At the r2SCAN+U level, TiTcO4 (space group P2/c) shows a calculated smallest valence-to-conduction band separation at the same k-point of 1.43 eV.

At the HSEsol level, Ruddlesden-Popper strontium orthostannate (space group I4/mmm) shows a calculated smallest valence-to-conduction band separation at the same k-point of 5.13 eV, a calculated energy gap including spin-orbit interaction of 4.73 eV, a density ρ of 5.90 g cm⁻³ and a formation energy with respect to competing phases of 9 meV/atom. Experimentally, Sr2SnO4 (Cmce) has an optical gap of 4.6 eV (roughly, at an unstated temperature, by optical absorption).

At the r2SCAN+U level, BaCeMo2O6 (space group P2_1) shows a calculated smallest valence-to-conduction band separation at the same k-point of 1.52 eV.

According to DFT-HSE06, wolframite-type scandium tantalate (space group P2/c) has a calculated smallest valence-to-conduction band separation at the same k-point of 5.81 eV.

According to DFT-HSE06, Ba2HfO4 (space group I4/mmm) has a calculated smallest valence-to-conduction band separation at the same k-point of 5.07 eV, a density ρ of 7.36 g cm⁻³ and a formation energy with respect to competing phases of -11 meV/atom.

According to DFT-HSE06, SrTiF6 (space group R-3m) has a calculated smallest valence-to-conduction band separation at the same k-point of 6.82 eV and a density ρ of 3.92 g cm⁻³.

According to r2SCAN+D4, SiH3(NH2) (space group Cmc2_1) has a calculated smallest valence-to-conduction band separation at the same k-point of 4.80 eV.

According to DFT-r2SCAN, LiGaSi2N4 (space group I-4) has a calculated smallest valence-to-conduction band separation at the same k-point of 4.15 eV.

According to DFT-HSE06, FrCs3Cl4 (space group Im-3m) has a calculated smallest valence-to-conduction band separation at the same k-point of 6.48 eV.

At the DFT-HSE06 level, tellurium dioxide (TeO2) (space group Fdd2) shows a calculated smallest valence-to-conduction band separation at the same k-point of 5.18 eV. When TeO2 (alpha-TeO2 (paratellurite), P41212) is measured, the smallest direct gap is 3.79 eV (powder, diffuse reflectance spectroscopy).

At the r2SCANh level, LiHB2O4 (space group P1) shows a calculated smallest valence-to-conduction band separation at the same k-point of 7.42 eV, a density ρ of 2.16 g cm⁻³ and a formation energy with respect to competing phases of 60 meV/atom.

According to DFT-HSE06, BaBeSi2O6 (space group P1) has a calculated smallest valence-to-conduction band separation at the same k-point of 6.89 eV.